Cs3ScV2O8 (space group P-3m1)
functional: HSE06 hybrid DFT
theoretical direct band gap: 4.82 eV

InOsO4 (space group #14)
functional: HSE06 hybrid DFT
theoretical direct band gap: 1.73 eV

CaLaMnNbO6 (space group Pc)
functional: HSE06 hybrid DFT
theoretical direct band gap: 3.30 eV

HfGeO4 (space group #88)
functional: HSE06 hybrid DFT
theoretical direct band gap: 6.36 eV

Mg4ZnSe5 (space group #160)
functional: HSE06 hybrid DFT
theoretical direct band gap: 3.06 eV
bandgap calculated with spin–orbit coupling (SOC): 2.92 eV

Sr4Sn11IrO16 (space group #1)
functional: HSE06 hybrid DFT
theoretical direct band gap: 1.90 eV

CdZnTe2 (space group #122)
functional: r²SCAN+rVV10
theoretical direct band gap: 1.41 eV

SmBi3O6 (space group R3)
functional: HSE06 hybrid DFT
remark: 4f levels left out
theoretical direct band gap: 3.55 eV
bandgap calculated with spin–orbit coupling (SOC): 2.99 eV

ZnBeTe2 (space group #115)
functional: HSE06 hybrid DFT
theoretical direct band gap: 2.82 eV
bandgap calculated with spin–orbit coupling (SOC): 2.26 eV

Gd4Zr3O12 (space group #2)
functional: HSE06 hybrid DFT
theoretical direct band gap: 5.78 eV

Cd3ReO6 (space group P21/c)
functional: r2SCAN meta-GGA
theoretical direct band gap: 0.42 eV

SrB4O7 (space group #31)
functional: HSE06 hybrid DFT
theoretical direct band gap: 9.59 eV
bandgap calculated with spin–orbit coupling (SOC): 9.22 eV
observed: optical gap 10.33 eV (orthorhombic Pmn21, optical absorption edge)

GdMoO4F (space group #14)
functional: HSE06 hybrid DFT
theoretical direct band gap: 5.44 eV
bandgap calculated with spin–orbit coupling (SOC): 5.31 eV

orthorhombic LaScO3
functional: HSE06 hybrid DFT
theoretical direct band gap: 5.86 eV
bandgap calculated with spin–orbit coupling (SOC): 5.84 eV
observed: band gap 6.0 eV (onset of optical conductivity)

scheelite-type AgReO4
functional: r2SCAN meta-GGA
theoretical direct band gap: 2.57 eV

Cu2MgSiSe2S2 (space group C2)
functional: HSE06 hybrid DFT
theoretical direct band gap: 2.48 eV
bandgap calculated with spin–orbit coupling (SOC): 2.45 eV
theoretical density: 4.07 g/cm³
energy relative to the most stable decomposition products: 8 meV/atom

ZnSb2O6 (space group #136)
functional: HSE06 hybrid DFT
theoretical direct band gap: 2.85 eV
bandgap calculated with spin–orbit coupling (SOC): 2.86 eV
theoretical density: 6.62 g/cm³
energy relative to the most stable decomposition products: -117 meV/atom
observed: band gap 3.38 eV (tri-rutile, single crystal, optical absorption), band gap 3.31 eV (single crystal, 295 K, UV-vis absorption edge), density 6.635 g/cm³ (ordoñezite)

AgGaSnSe4 (space group #82)
functional: HSE06 hybrid DFT
theoretical direct band gap: 1.83 eV

CsYSe4 (space group #125)
functional: HSE06 hybrid DFT
theoretical direct band gap: 1.97 eV
bandgap calculated with spin–orbit coupling (SOC): 1.27 eV

BiZn2VO6 (space group #2)
functional: HSE06 hybrid DFT
theoretical direct band gap: 4.08 eV
bandgap calculated with spin–orbit coupling (SOC): 3.99 eV
observed: band gap 2.4 eV (powder, diffuse reflectance)

Bi2O2Te (space group #139)
functional: HSE06 hybrid DFT
theoretical direct band gap: 1.71 eV
bandgap calculated with spin–orbit coupling (SOC): 0.06 eV
theoretical density: 9.56 g/cm³
energy relative to the most stable decomposition products: 9 meV/atom

RbNa2SbSe4 (space group #121)
functional: HSEsol
theoretical direct band gap: 2.57 eV
bandgap calculated with spin–orbit coupling (SOC): 2.51 eV
theoretical density: 3.76 g/cm³
energy relative to the most stable decomposition products: -4 meV/atom

AgIn3Sb2Te2 (space group #42)
functional: HSE06+D3
theoretical direct band gap: 0.64 eV
bandgap calculated with spin–orbit coupling (SOC): 0.44 eV
theoretical density: 5.98 g/cm³
energy relative to the most stable decomposition products: 52 meV/atom

KY2CuS4 (space group #63)
functional: HSE06 hybrid DFT
theoretical direct band gap: 2.05 eV
bandgap calculated with spin–orbit coupling (SOC): 1.89 eV

In3AlP4 (space group P-43m)
functional: HSE06 hybrid DFT
theoretical direct band gap: 2.02 eV
theoretical density: 4.24 g/cm³
energy relative to the most stable decomposition products: 11 meV/atom
observed: In3AlP4 (alloy, P63mc): band gap 2.05 eV (nanostructure, 300 K, cathodoluminescence)

hexagonal perovskite Ba5Ta4O15
functional: HSE06 hybrid DFT
theoretical direct band gap: 4.58 eV
bandgap calculated with spin–orbit coupling (SOC): 4.46 eV
observed: band gap 4.5 eV (powder, diffuse reflectance)

CuCdAlTe3 (space group #122)
functional: HSE06 hybrid DFT
theoretical direct band gap: 1.89 eV
bandgap calculated with spin–orbit coupling (SOC): 1.64 eV

CaInF5 (space group C2/c)
functional: HSE06 hybrid DFT
theoretical direct band gap: 7.39 eV

Cu2MgSiTe3Se (space group #8)
functional: HSE06 hybrid DFT
theoretical direct band gap: 1.64 eV

powellite (CaMoO4)
functional: r²SCANh
theoretical direct band gap: 4.73 eV
theoretical density: 4.29 g/cm³
energy relative to the most stable decomposition products: -188 meV/atom
observed: band gap 3.79 eV (tetragonal scheelite, powder, UV-vis diffuse reflectance), density 4.34 g/cm³ (powellite, natural mineral, typical average)

Cu2Mn3O8 (space group #12)
functional: r²SCAN+U
theoretical direct band gap: 0.77 eV

Mg2FeNb2O8 (space group #15)
functional: HSE06 hybrid DFT
theoretical direct band gap: 2.53 eV